CePdSn [Pnma] / r2SCAN / bulk modulus: 82 GPa
lead metastannate (PbSnO$_{3}$) [R3c] / HSE06 / calculated least direct gap: 3.60 eV [observed: PbSnO3 (Fd-3m): band gap = 2.8 eV (powder, UV-vis diffuse reflectance)]
MnNiBe2 [P4/mmm] / r²SCAN+rVV10 / volume: 9.6 Å³/atom
ZrNb$_{3}$ [P4/nmm] / r2SCAN / calculated band gap: 0.00 eV [observed: Zr0.25Nb0.75 (alloy): band gap = 0 eV (metallic, no gap)]
Cr$_{4}$CoAs$_{4}$ [I4/m] / PBEsol (remark: the magnetic order is undecided) / magnetic moment: 0.09 μB/atom
La$_{9}$P [P$\bar{3}$1m], no spin / r2SCAN / density: 5.82 g/cm³ / cohesive energy: 4.12 eV/atom / states at Fermi level: 1.677 per eV per atom
LiFe(AsO$_{4}$)F [P$\bar{1}$], element: Li / r²SCAN+U / energy above rivals once emptied of Li: 145 meV per atom
CeYSc2O6 [P21/m] / r²SCAN+U (remark: the magnetic order is undecided) / magnetic moment: 0.00 μB/atom
K$_{2}$TlH$_{3}$S$_{3}$ [R3] / r2SCAN / density: 3.05 g/cm³ / energy above competing phases: 12 meV/atom / cohesive energy: 2.88 eV/atom
KCaCo$_{4}$As$_{4}$ [P4/mmm], no spin / r2SCAN / density: 5.71 g/cm³ / cohesive energy: 3.79 eV/atom / states at Fermi level: 0.613 per eV per atom
K$_{2}$NaAlAs$_{2}$ [Ibam] / r²SCAN+rVV10 / formation energy: -0.73 eV/atom
BiIrSe [R3] / r²SCAN+rVV10 / volume: 21.1 Å³/atom